Computed values

crystal  space group  case  theory  remark  result  measured
the reaction Co(iPr-dad)* → Co(CH3CH(CH3)NCHCNCH(CH3)CH3)* + H* on Co/Si-terminated CoSi(100)  -  iPr-dad: 1,4-diisopropyl-1,4-diazabutadiene  RPBE//rev-vdW-DF2  the program warned about an electronic state  intrinsic activation energy of the surface step, from the adsorbed reactant 0.36 eV  -
uncovered (110) face of molybdenum  -  surface Mo atom (bonded to H and 10 Mo; level with the adsorbate-free surface's top heavy atom; one of 2 alike) beside the adsorbed product of the step SiH3(NiPr2) → SiH3* + NiPr2*, areal coverage of 0.89 per square nanometer  r²SCAN ΔSCF on r²SCAN+rVV10 geometries  its lab check passed, but had no case like this; the product may have lower forms  Fermi-referenced Mo 3d5/2 XPS binding energy calibrated to a single measured peak 227.58 eV; E<sub>B</sub>(Mo 3d5/2) − E<sub>B</sub>(substrate Mo 3d5/2) -0.31 eV; Mo 3d5/2 BE shift from the substrate line (initial-state part only) -0.19 eV; core-hole screening contribution to the Mo 3d5/2 BE shift relative to the substrate signal -0.12 eV  -
a-HfO<sub>2</sub> (6.7 OH/nm²)  -  bis(ethylcyclopentadienyl)ruthenium adsorbed on a full inhibitor layer of ethanol (bound by EtOH + OH* → C2H5O* + H2O; 5.9 per nm²), less one molecule per cell,, A = 1.19 nm², P = 10 Pa  transition-state theory on HSE06-D3(BJ)//r²SCAN+rVV10  not checked against measurements; one patch of a glass that a learned potential made; with estimated vibrations  log10 θ<sub>eq</sub> of the intact molecule at 250 °C, neglecting reactions -5.8  -
monolayer MoS2  -  etch step Cl2(g) → Cl (held as an anion, near the surface but with no covalent bond to it) + Cl (on 1 S) (Cl2 breaking its Cl-Cl bond), 1.40 nm² cell  RPBE//r²SCAN+rVV10  not checked against measurements; a lower path may exist  intrinsic activation energy (relative to the adsorbed reactant) 1.64 eV; transition-state energy relative to the separated reactants 1.67 eV; transition-state energy relative to the final state, E<sub>TS</sub> − E<sub>FS</sub> 0.20 eV; overall barrier (largest rise from any state to a later one) 1.67 eV  -
the gas-phase ion-pair formation e⁻ + InH2Ph → InHPh⁺ + H⁻ + e⁻  -  -  PBE0-D3(BJ)//ωB97X-D3(BJ)  not checked against measurements  0 K thermochemical threshold energy 8.45 eV  -
wurtzite AlN with Zr on 6.25% of the cation sites and compensating vacancies on 2.08% of the cation sites  -  (0001) film at +1% biaxial strain, one quasi-random Al44Zr3N48 cell  r²SCAN+rVV10  not checked against measurements  open-circuit longitudinal sound velocity along the c axis 10.00 km/s  -
an extra Ru atom in porous organosilicate glass (SiCOH) with two methyl groups to three Si  -  charge 0, mean over cells' lowest sites  r2SCAN meta-GGA  the glass is a bond-switching model  q<sub>Bader</sub>(Ru) 0.05 e; total magnetic moment 0 μ_B  -
gas-phase reaction SiF3(NiPr2) → SiHF3 + iPrN=CMe2  -  -  transition-state theory on ωB97M-V//PBE0-D3(BJ)  not checked against measurements  base-10 logarithm of the high-pressure limiting rate constant (in s⁻¹) at 200 °C -17.6; base-10 logarithm of the high-pressure limiting rate constant (in s⁻¹) at 300 °C -12.2; base-10 logarithm of the high-pressure limiting rate constant (in s⁻¹) at 400 °C -8.5  -
gaseous (1,5-cyclooctadiene)(ethylcyclopentadienyl)iridium (Ir(EtCp)(cod))  -  C atom (bonded to 2 H and 2 C; C-C 1.53 Å; one of 4 alike), isolated molecule  r²SCAN on r²SCAN+rVV10 geometries  -  C Bader charge (ground state) 0.08 e; Q<sub>Bader</sub> of C (final state, incl. core-hole charge) -1.04 e; initial-state C 1s CLS range over like atoms (max − min) 0.06 eV  -
HF adsorbed on OH-terminated Si(111), with one OH on each top Si atom  -  intact molecule, surface coverage 0.87 nm^-2  r²SCAN+rVV10  an idealized termination  Q<sub>Bader</sub>(adsorbate), net -0.05 e; adsorption-induced vacuum level shift 0.30 eV  -
gaseous MoSF4  -  name: tetrafluorosulfidomolybdenum  ωB97M-V without VV10//ωB97X-D3(BJ)  -  dipole moment 1.90 D  -
free pair of neutral oxygen and tellurium atoms  -  interaction energy as a fraction of the bare internuclear repulsion, lowest state identified  scalar-relativistic r²SCAN  not checked against measurements  screening function φ(1.1 Å) 0.00725; screening function φ(1.2 Å) 0.00421; screening function φ(1.3 Å) 0.00211; screening function φ(1.4 Å) 0.000688; screening function φ(1.5 Å) -0.000237; screening function φ(1.6 Å) -0.000814  -
gaseous Si(nPr)⁻  -  triplet, anion of: propylsilicon  r²SCAN-D4//ωB97X-D3(BJ)  the singlet is spin-contaminated, so the true gap is probably about twice this  ΔE<sub>elec</sub>(singlet − triplet) 0.16 eV  -
N on O's site in amorphous InGaZnO4 of low density (5.24 g/cm³)  -  at an O site originally bonded to Ga at 1.87 Å, In at 2.11 Å, In at 2.15 Å  DD-PBE0  a learned potential made the glass; not checked against measurements, and a related check on crystals missed; one site in one model  E<sub>c</sub> − ε(−/+) 1.70 eV; ε(−/+) − E<sub>v</sub> 2.11 eV  -
orthorhombic calcium titanium oxide  Pnma  -  HSE06 on r²SCAN+rVV10 geometries  -  theoretical energy gap 4.0 eV  band gap = 3.62 eV (orthorhombic perovskite, powder, 300 K, UV-vis diffuse reflectance)
aluminum nitride  -  Si<sub>N</sub> defect, lowest-energy configuration for each charge state  HSE06 hybrid DFT  not checked against measurements  trace of the relaxation volume tensor for q = +1, E<sub>F</sub> at the VBM 16.4 Å3; relaxation volume ΔV<sub>rel</sub> of the +1 charge state, Fermi energy at the conduction band edge 23.4 Å3; rate of change of the formation energy with equibiaxial tensile strain in (001), charge +1, Fermi level at the top of the valence band -277 meV/%; minimum ∂E<sub>form</sub>/∂ε over orientations, uniaxial tension along [100] with lateral relaxation, charge state +1, Fermi level at E<sub>v</sub> -123 meV/%; max. dE_f/dε over orientations (uniaxial stress ∥ [100], tensile ε > 0, q = +1, E<sub>F</sub> = E<sub>VBM</sub>) -50 meV/%  -
gaseous MoCl3Br2  -  name: dibromotrichloromolybdenum  B2GP-PLYP-D3(BJ)//ωB97X-D3(BJ)  not checked against measurements  first vertical ionization energy 8.64 eV; vertical electron affinity EA_v 3.45 eV; AEA 3.97 eV; anion VDE 4.02 eV  -
amorphous gallium-zinc oxide (1:1 Ga:Zn)  -  Zn atom (bonded to 5 O; 2.75 Å from the defect) at an O vacancy holding one H (charge -1; as H on metal; the missing O was bonded to 3 Ga; nearest metals Ga at 1.8 Å, Ga at 1.9 Å, Ga at 2.3 Å, Zn at 3.1 Å and Zn at 3.2 Å)  LAK on r²SCAN geometries  such values missed their lab check; a learned potential made the glass; metals trap two of the electrons, and in HSE06 such forms are almost never as stable as charge +1  QCC C_Q for Zn-67 13.6 MHz  -
nitrogen-on-oxygen substitutional defect in amorphous indium-gallium-zinc oxide (In:Ga:Zn molar ratio of 2:2:1)  -  in place of an O atom that had three In nearest neighbors at 2.05, 2.07 and 2.14 Å  HSE06 (relaxed in HSE06)  a learned potential made the glass; not checked against measurements, and a related check on crystals missed; the RPA puts such levels lower in energy; one site in one model  E<sub>c</sub> − ε(−/+) 0.69 eV  -
shorted metal-ferroelectric-metal structure of Pca2_1 Hf<sub>0.5</sub>Zr<sub>0.5</sub>O<sub>2</sub>(001) with W(110) as top and bottom electrodes  -  8 cation planes thick, ordered alloy, bcc W strained to fit the film, abrupt single-domain model, polarization counted from cubic fluorite, with 1/2 O added and 1/2 H added for each outermost cation at its top interface, polarized toward the top interface  PBEsol on r²SCAN+rVV10 geometries  not checked against measurements; includes any change in the interface's reconstruction  energy change from the stoichiometric interface (relative to O2 and H2 at 0 K, uncorrected) -4.31 eV per OH added  -
a-TiO<sub>2</sub> (4.1 OH/nm²)  -  reaction O-H* + Hf(NMe2)4 → O-Hf(NMe2)3* + HNMe2 (Hf(NMe2)4 = tetrakis(dimethylamido)hafnium) at a full inhibitor layer of butanethiol (bound by BuSH + OH* → C4H9S* + H2O; 2.7 per nm²), less one molecule per cell,, 1.46 nm² supercell  HSE06-D3(BJ)//r²SCAN+rVV10  not checked against measurements; from a constrained structure, not a true saddle; one patch of a glass that a learned potential made; the true top may be higher  transition-state energy relative to the separated reactants -1.51 eV; E<sub>a</sub> from the adsorbed state 0.49 eV; E<sub>TS</sub>(inhibited) − E<sub>TS</sub>(uninhibited), each at its best site 0.81 eV  -
gas-phase reaction InCl2(NHtBu) → InCl2(NH2) + Me2C=CH2  -  -  transition-state theory on ωB97M-V//PBE0-D3(BJ)  not checked against measurements; unsure, as CCSD(T) disagrees; spin-contaminated  base-10 logarithm of the high-pressure limiting rate constant (in s⁻¹) at 200 °C -19.4; base-10 logarithm of the high-pressure limiting rate constant (in s⁻¹) at 300 °C -13.6; base-10 logarithm of the high-pressure limiting rate constant (in s⁻¹) at 400 °C -9.6  -
electron-attachment-induced fragmentation of vapor-phase RuF5 into RuF4⁻ and neutral F  -  -  r²SCAN-D4//ωB97X-D3(BJ)  not checked against measurements  0 K thermochemical threshold energy -0.98 eV  -
Cl atom transfer from adsorbed SiCl<sub>4</sub> to the Si-terminated Mo<sub>3</sub>Si(110) surface, leaving SiCl<sub>3</sub>*  -  -  r²SCAN+rVV10//rev-vdW-DF2  not checked against measurements  ΔE<sub>rxn</sub> (species adsorbed separately) -1.04 eV  -